Simulation summary

When Nb (Im-3m) at ambient pressure is measured, the volume is 18.56 Å³/atom (diffraction). With DFT-r2SCAN, we obtain for Nb (Im-3m) (P = 3 GPa) a cell volume per atom of 17.7 Å³/atom.

Calculations on TiTaVC₃ (I4mm) (keeping the TiTaNbC₃ lattice) with DFT-PBEsol yield an electronic density of states near the Fermi level (within about 0.2 eV) of 0.484 states/eV per atom, a direction-averaged ω_p of 5.136 eV, an ab-plane unscreened plasma frequency of 5.114 eV, a free-carrier plasma energy in the c direction of 5.179 eV, a bulk resistivity × MFP, directional mean of 9.076 10⁻¹⁶ Ω m² and a ρ_0λ within the basal plane of 9.284 10⁻¹⁶ Ω m².

With DFT-r2SCAN, we obtain for RuAl (P6₃/mmc) an electronic density of states near the Fermi level (within about 0.2 eV) of 0.600 states/eV per atom and a ⟨v_F⟩ of 5.036 10⁵ m/s.

With DFT (LDA), we obtain for CsCl-type YZn (under uniaxial strain of -1.5% in the [001] direction) an electronic density of states near the Fermi level (within about 0.2 eV) of 1.169 states/eV per atom, a ⟨v_F⟩ of 2.739 10⁵ m/s, a total energy per atom referenced to zero strain of 0.918 meV/atom and a uniaxial stress (tension positive) of -0.865 GPa.